CdLi2SiS3Te [Cm] by r²SCAN => static k value 8.2
NiNa2O2 [R-3m] by HSE (remark: doubtful: it relaxed to a cell whose proportions differ from the given one's by over 8%) => formation energy from the elements -1.11 eV atom⁻¹
AgHg2AlTe4 [I-42m], at 1.5 GPa by OFR2 => mean atomic volume 31.3 Å3/atom
Mg2BaO3 [P-3m1] by SevenNet-l3i5 (machine-learned potential) => incompressibility 95 GPa
In3ScSe6 [R3] by GGA-PBEsol (remark: doubtful) => ⟨ε∞⟩ 12.68, directionally averaged long-wavelength refractive index 3.561
AgAuF6 [R-3] by r²SCAN+SOC => formation energy from the elements -1.23 eV atom⁻¹
ordered In0.75Al0.25As0.75Sb0.25 [Pmm2] by GGA-PBEsol => Debye temperature derived from elastic moduli 243.9 K
ZnCd2Mg3Te6 [P-4m2] by GGA-PBEsol => directionally averaged long-wavelength refractive index 2.654
PdMoTi [P4/nmm] by optB88-vdW (remark: doubtful: it includes the strain energy of another functional's geometry) => formation energy from the elements -0.43 eV atom⁻¹
Y2Mn2IrRuGe4 [C222] by GGA-PBEsol => calculated Eg 0.00 eV
VTiP [Pmmn] by GGA-PBEsol => cell parameter a 3.335 Å, b 3.581 Å, c-axis lattice parameter 6.652 Å, D_calc 5.425 g/cc, mean NN distance 2.465 Å
BiSeBr [P21/m], +1.12% shear strain between [010] and [100] by r²SCAN+D3(BJ) => wavenumber of the lowest-lying optical phonon at the Brillouin zone centre (negative if imaginary) 29.37 cm⁻¹
PdSeO4 [C2/c], +2.4% uniaxial strain along [100] by GGA-PBEsol (remark: without LO-TO splitting) => maximum zone-center phonon frequency (no LO-TO splitting) 801 cm⁻¹
Ga5BAs6 [Pmm2] by r²SCAN => mean atomic volume 21.1 Å3/atom
TiBaAs2 [P63/mmc] by PET-OMat-S (machine-learned potential) (remark: without LO-TO splitting) => maximum zone-center phonon frequency (no LO-TO splitting) 237 cm⁻¹
TeS2 [R-3m], -3% biaxial strain in the (0001) plane by HSE06+D3 => cell parameter a 3.658 Å, c-axis lattice parameter 18.75 Å, D_calc 4.396 g/cc, mean NN distance 2.630 Å, shortest S nearest-neighbour distance 2.630 Å, distance from S to its farthest first-shell neighbor 2.630 Å
TiN, -2% biaxial strain in the (111) plane by MEAM (force field) => strain energy per atom 15.89 meV/atom, ⟨σ∥⟩ (tension positive) -13.88 GPa
MgO [R3m] by HSE => calculated lowest direct band-gap energy E_dir 5.207 eV; vs expt.: MgO (Fm-3m): band gap = 7.8 eV
Ge2Sn2TeSSe2 [Cm] by SevenNet-0 (machine-learned potential) (remark: doubtful: it relaxed to a cell whose proportions differ from the given one's by over 8%) => transverse wave speed cT in a polycrystalline solid 1.204 km s⁻¹, Debye temperature derived from elastic moduli 132.2 K
Y3PtAl3Sn2 [P-62m] by r²SCAN => phonon-limited basal-plane resistivity at 300 K 50.45 uOhm cm, phonon resistivity ρph parallel to c at T = 300 K 77.47 uOhm cm, electron-phonon interaction constant lambda 0.605, electron mean free path at 300 K 5.018 nm
Al2In4PSb5 [P3m1] by PET-OMAD-S (machine-learned potential) => mean atomic volume 31.0 Å3/atom
Y2ZnAl3 [P63/mmc] by GGA-PBEsol => wavenumber of the lowest-lying optical phonon at the Brillouin zone centre (negative if imaginary) 99.94 cm⁻¹, phonon-limited basal-plane resistivity at 300 K 47.35 uOhm cm, phonon resistivity ρph parallel to c at T = 300 K 23.15 uOhm cm, electron-phonon interaction constant lambda 0.463, electron mean free path at 300 K 4.279 nm
Ir3Ru2NiSc6 [C2/m], +3% uniaxial strain along [010] by GGA-PBEsol => wavenumber of the lowest-lying optical phonon at the Brillouin zone centre (negative if imaginary) 103.3 cm⁻¹
RhAgSe2 [R3m] by PET-OMAD-S (machine-learned potential) => wavenumber of the lowest-lying optical phonon at the Brillouin zone centre (negative if imaginary) 37.36 cm⁻¹